We ran DFT-PBEsol on NbO3Pb (Pm-3m, #221) and found that its average volume per atom is 13 Å³/atom. We ran DFT-PBEsol on GaO6Y3 (Cmc21, #36) (-0.5% [001] uniaxial strain) and found that its distance from gallium to the furthest atom in its first coordination sphere is 1.878 Å and its ⟨ε_⊥⟩ is 0.135 %. Measurements on HgTe (zinc blende, F-43m) find a highest zone-centre phonon of 116 cm⁻¹ (film, 1.5 K, resonant Raman scattering). When cinnabar HgTe (P3121) (at 3 GPa) is calculated with PW91 (remark: without LO-TO splitting), the top zone-centre optical mode is 158 cm^-1. When CoV2RuO6 (R3) (-1% biaxial strain in the (0001) plane) is calculated with DFT-r2SCAN (remark: doubtful), the lattice parameter a is 4.881 Å, the cell parameter along the c axis is 14.34 Å, the mass density is 6.027 g/cm3, the ⟨d_NN⟩ is 1.930 Å, the d_min(Co–first shell) is 1.959 Å and the distance from cobalt to the furthest atom in its first coordination sphere is 2.118 Å. When hcp elemental cadmium (under biaxial strain of +1% in the (0001) plane) is calculated with DFT-PBE, the lowest zone-center optical phonon frequency (negative if imaginary) is 33.71 cm^-1. We ran DFT-PBE on PdNi3Ag2Sn2 (Pm) (+0.75% biaxial strain in the (010) plane) and found that its theoretical bandgap is 0.0 eV. Experiment gives Mg0.5Zn0.5O (alloy) a band gap of 4.5 eV (film, metastable solid solution). We ran LAK on ordered Mg0.5Zn0.5O (Pmn21, #31) (-1% [010] uniaxial strain) and found that its theoretical bandgap is 2.5 eV. When NiPSc (F-43m, #216) is calculated with DFT-PBEsol, the electron effective mass is 1.10 m0. We ran DFT-PBE on a 2D sheet of germanous oxide and found that its conduction band minimum below the vacuum level is 3.4 eV. When Ge2Pd6Si (P3, #143) is calculated with DFT-PBE, the DOS within ~0.2 eV of E_F is 0.224 states/eV per atom. We ran HSE06@PBE on ordered Ta1.5Nb0.5O5 (Pm, #6) (applied [100]–[001] shear of +1.5%) and found that its theoretical E_g (direct) is 4.694 eV. When NbO4V (Pmmm, #47) is calculated with DFT-PBE, the average volume per atom is 11 Å³/atom.